Within PBEsol, HgCdSeTe in #160 is found to have a volume of 31.4 Å³/atom.
Within non-SCC DFTB+LJ (tight binding), C5Si in #156 is found to have a volume of 7.8 Å³/atom.
Within MACE-MPA-0 (machine-learned potential), ZnCdGe2O6 in #146 is found to have a bulk modulus of 97 GPa.
Within LDA, InNaO in #123 is found to have an elastic constant C13 of 30.32 GPa, an elastic constant C33 of 279.1 GPa, an elastic constant C44 of 39.34 GPa, a Poisson's ratio (Hill average) of 0.229, a longitudinal speed of sound in a polycrystal of 4.776 km/s and a transverse speed of sound in a polycrystal of 2.832 km/s.
A two-dimensional structure of HfSeTe was studied in r2SCAN, where its ionization energy equals 5.02 eV.
Ge2SSe in Pmc21 (+3% biaxial strain in the (001) plane, other dimensions held) was studied in PBE0@PBE, where its calculated smallest direct gap equals 2.467 eV. As measured, unstrained Ge2SSe (alloy, Pnma) has a smallest direct gap of 1.38 eV (polarised absorption and photoreflectance).
Within PBEsol, Ba2ZrSnO6 in #123 (under uniaxial strain of +2% in the [110] direction) is found to have an energy relative to the unstrained cell of 4.210 meV/atom and a uniaxial stress, positive in tension of 4.752 GPa.
Cd7Sn in P4/mmm (+1.5% shear strain between [001] and [100]) was studied in r2SCAN, where its density of states within about 0.2 eV of the Fermi level equals 0.351 states/eV per atom and its shear stress equals -0.233 GPa.